Computed values

An arsenic atom occupying a selenium lattice site in NbSeI₃ (space group C2/c) (1 in 8) was studied in TASK, where its total spin moment per cell equals 1 μ_B and its maximum site-projected spin moment equals 0.454 μ_B. Ti₆Co₅Cu (space group Immm) was studied in r2SCAN, where its average DOS within approximately ±0.4 eV of the Fermi level equals 0.693 states/eV per atom, its spin polarisation in the vicinity of the Fermi level equals 43.70 % and its maximum site-projected spin moment equals 1.431 μ_B. Within PET-OMat-S (machine-learned potential), TiCrN (space group P4/nmm) is found to have an average volume per atom of 10 Å3/atom. Within r2SCAN+rVV10, Co₄Pt₅Zn (space group P4/mmm) is found to have a theoretical band gap of 0.0 eV. CdSnO₃ (space group P2₁/m) was studied in HSEsol, where its theoretical minimum vertical band gap equals 2.405 eV. When CdSnO3 (Pnma) is measured, the band gap is 3.0 eV (powder). Within TM, SrAu₂ZnGa (space group I4̄m2) is found to have an average DOS within approximately ±0.4 eV of the Fermi level of 0.470 states/eV per atom. A neutral vacant tellurium site (site 4 of 6) in Cd₄HgZnTe₆ (space group Cm) (36-atom cell) was studied in r2SCAN, where its average displacement of first-nearest-neighbor atoms away from the defect site equals -0.099 Å and its maximum host-atom displacement equals 0.926 Å. Within HSE06, a gallium atom occupying an aluminum lattice site (site 1 of 2) in CuAl₃ (space group I4/mmm) (1 in 24) is found to have an average DOS within approximately ±0.4 eV of the Fermi level of 0.316 states/eV per atom.